Calculated properties

DFT-r2SCAN predicts that Rb2CdPdF6 (Fm-3m) has a largest atomic moment of 1.40 μB, a magnetisation of 0.00 T and a lead of parallel spins over the best other order of -22 meV per magnetic atom.

r2SCAN+rVV10 gives trigonal V2CCl2 (P-3m1) a largest atomic moment of 0.61 μB, a magnetisation of 0.00 T, a size of the spin polarisation at Fermi level of 0.0 % and a lead of parallel spins over the best other order of -5 meV per magnetic atom.

r2SCAN+U gives rhombohedral CrLuO3 (R3c) a largest atomic moment of 2.38 μB, a magnetisation of 0.00 T and a lead of parallel spins over the best other order of -14 meV per magnetic atom. As measured, CrLuO3 (Pnma) has an ordered moment of 2.76 μB (for Cr, at 1.5 K, by neutron diffraction, on a powder).

r2SCAN+U predicts that monoclinic Co3Li5O8 (P2/m) has a largest atomic moment of 0.93 μB, a magnetisation of 0.00 T and a lead of parallel spins over the best other order of -2 meV per magnetic atom.

r2SCAN+U gives Y2CoMnO6 (P21/c) a largest atomic moment of 2.73 μB, a magnetisation of 0.64 T and a lead of parallel spins over the best other order of 9.4 meV per magnetic atom.

DFT-r2SCAN predicts that hematite (Fe2O3) has a largest atomic moment of 3.93 μB and a magnetisation of 2.26 T. When it is measured, the ordered moment is 4.9 μB (α, for Fe) and the saturation magnetisation is 0.00276 T (hematite (α), weak moment from spin canting).

DFT-r2SCAN gives cubic Cr2FeO4 (Fd-3m) a largest atomic moment of 3.22 μB and a magnetisation of 0.32 T. Measurements on Cr2FeO4 (Fd-3m) find a saturation moment per atom of 0.11 μB (spinel).

r2SCAN+U predicts that monoclinic CrMnLi3O5 (C2/m) has a largest atomic moment of 2.64 μB, a magnetisation of 0.00 T and a lead of parallel spins over the best other order of -15 meV per magnetic atom.

DFT-r2SCAN gives tetragonal Cu2YO4 (I41/a) a largest atomic moment of 0.57 μB.

DFT-HSE06 gives ZnFe2Se4 (I-4) a largest atomic moment of 3.74 μB and a magnetisation of 0.00 T.

r2SCAN+U predicts that trigonal MnSr4O5 (P3m1) has a largest atomic moment of 3.80 μB, a magnetisation of 0.00 T and a lead of parallel spins over the best other order of -85 meV per magnetic atom.

r2SCAN+U predicts that rhombohedral CrSbO3 (R3m) has a largest atomic moment of 2.38 μB, a magnetisation of 0.00 T and a lead of parallel spins over the best other order of -5.5 meV per magnetic atom.